* wurtzite HgTe in P63mc, started as wurtzite: MACE-MPA-0 (machine-learned potential) elastic stiffness coefficient c44 11.32 GPa, Hill-averaged Poisson ratio 0.333, polycrystalline longitudinal sound velocity 2.678 km/s, isotropic aggregate VS 1.340 km/s, Debye temperature from elastic constants 134.2 K; vs expt.: HgTe (F-43m): Poisson's ratio = 0.344 (isotropic average of measured elastic constants), longitudinal speed of sound = 2.76 km/s (298 K), Debye temperature = 147 K
* Hg4SeTe3 in P3m1: PBE elastic stiffness coefficient c44 10.51 GPa, Hill-averaged Poisson ratio 0.343, polycrystalline longitudinal sound velocity 2.642 km/s, isotropic aggregate VS 1.292 km/s, Debye temperature from elastic constants 131.6 K
* CoPtNi in P3m1: MACE-MPA-0 (machine-learned potential) elastic stiffness coefficient c44 87.90 GPa, Hill-averaged Poisson ratio 0.301, polycrystalline longitudinal sound velocity 5.109 km/s, isotropic aggregate VS 2.726 km/s, Debye temperature from elastic constants 386.1 K
* Nb3W2Si3 in P63/mcm: MACE-MPA-0 (machine-learned potential) elastic stiffness coefficient c44 57.82 GPa
* L12 TiPt3 in Pm-3m: LDA elastic stiffness coefficient c44 162.5 GPa, Hill-averaged Poisson ratio 0.301, polycrystalline longitudinal sound velocity 5.034 km/s, isotropic aggregate VS 2.687 km/s, Debye temperature from elastic constants 366.2 K
* Cd1 S2 Te1 Zn2 in P3m1: PET-OMat-S (machine-learned potential) elastic stiffness coefficient c44 17.07 GPa
* Al2 Cu1 in I4/mmm, lattice parameters set to RuAl2 values: PBEsol elastic stiffness coefficient c44 41.18 GPa
* ordered Mg0.2Zn0.8O in R3m: MACE-MPA-0+D3(BJ) (machine-learned potential) elastic stiffness coefficient c44 35.60 GPa